Calculated properties

metallic silver (Ag), -2% uniaxial strain parallel to [001]; revPBE+D3(BJ); volume 16.6 A^3/atom [experiment: unstrained Ag (Fm-3m): volume = 16.87 Å³/atom (diffraction)]
K2Sr8Si3S5 (Fmm2); PBE; volume 30.4 A^3/atom
Pb3ZrTi2O9 (Pm); r2SCAN; volume 13.4 A^3/atom
ordered Mg0.5Zn0.5O (Cm); PBEsol; volume 11.9 A^3/atom
RbW2O6 (rubidium tungsten oxide) (Fm-3m); vdW-DF-cx; volume 13.2 A^3/atom
NiCrP (P-62m); PET-OMat-S (machine-learned potential); volume 11.7 A^3/atom
intermetallic TiCoNi2Al2 (P3m1); WC; volume 12.1 A^3/atom
Pb2ZnTe3 (lead zinc telluride) (I4/mmm); MACE-MPA-0 (machine-learned potential); volume 32.5 A^3/atom
Pb3SSe2 (I4/mmm); PBEsol; volume 27.5 A^3/atom
ordered Si0.5Sn0.5 (Pm); PET-OMat-S (machine-learned potential); volume 27.8 A^3/atom
ordered Sc0.5Ga0.5N (R-3m); PBEsol; volume 10.3 A^3/atom
YGaAlN3 (yttrium gallium aluminum nitride) (Cm), Cm atomic arrangement with 29% mixed pairs; PET-MAD-S 1.6 (machine-learned potential); volume 12.8 A^3/atom